Simulation summary

Ba<sub>2</sub>Mg<sub>2</sub>P<sub>2</sub>O (I4/mmm) by GAM => wavenumber of the lowest-lying optical phonon at the Brillouin zone centre (negative if imaginary) 71.77 cm⁻¹
RuCu<sub>2</sub>Al<sub>2</sub> (Cm) by r²SCAN+rVV10+SOC => mean atomic volume 12.9 Å^3/atom
Ta2V3Ge (R-3m) by r2SCAN meta-GGA => electrical resistivity at 300 K 72.7 μΩ·cm
BaSrCaFeO<sub>5</sub> (Imm2), P = 8 GPa by DFT (PBEsol) (remark: doubtful) => largest atomic spin magnetic moment 1.804 Bohr magnetons
MgGaTlSe<sub>2</sub>Te<sub>2</sub> (C2) by HSE06 hybrid DFT => wavenumber of the lowest-lying optical phonon at the Brillouin zone centre (negative if imaginary) 52.65 cm⁻¹
In4GaN2Sb3 (R3m) by r2SCAN meta-GGA => wavenumber of the lowest-lying optical phonon at the Brillouin zone centre (negative if imaginary) 24.40 cm⁻¹
Ga3AlP2Sb2 (P3m1) by HSE06 hybrid DFT => formation energy per atom -0.34 eV per atom
scandium monotelluride (P4/nmm) by r2SCAN meta-GGA => mean atomic volume 25.7 Å^3/atom [experiment: ScTe (P63/mmc): volume 24.71 Å³/atom (293 K, diffraction)]
Mg<sub>6</sub>Se<sub>5</sub>O (P31m) by r²SCAN-L => formation energy per atom -1.57 eV per atom
high-pressure clinoenstatite (MgSiO3) (C2/c) by HSE06 hybrid DFT => mean atomic volume 10.2 Å^3/atom [experiment: MgSiO3 (Pbca): volume 10.42 Å³/atom (diffraction)]
Sc<sub>2</sub>HfZnN (P4/mmm) by HSE06 hybrid DFT (remark: doubtful: it includes the strain energy of another functional's geometry) => formation energy per atom -0.98 eV per atom
CuAuAl2O4 (P-6m2), 1 + 1 superlattice by DFT (PBEsol) => compression modulus 188 GPa
lanthanum scandate (R-3), at the lattice parameters of LaLuO<sub>3</sub> by HSE06 hybrid DFT => calculated band gap E<sub>g</sub> 5.43 eV [experiment: unstrained LaScO3 (Pnma): band gap 6.0 eV (onset of optical conductivity)]
ZrRuPdGa (I-4m2) by r2SCAN meta-GGA => ab-plane ρ × λ 98.03 10⁻¹⁶ Ω m², ρλ product along [001] 5.980 10⁻¹⁶ Ω m²
Hf<sub>2</sub>Mn<sub>3</sub>Fe (R-3m), [0001] axis strained uniaxially by +2% by DFT (PBEsol) => average transverse strain -0.664 %
Ca<sub>4</sub>BiSeSI (I-4m2) by DFT (PBEsol) => θ<sub>D</sub> from the mean sound velocity 260.7 K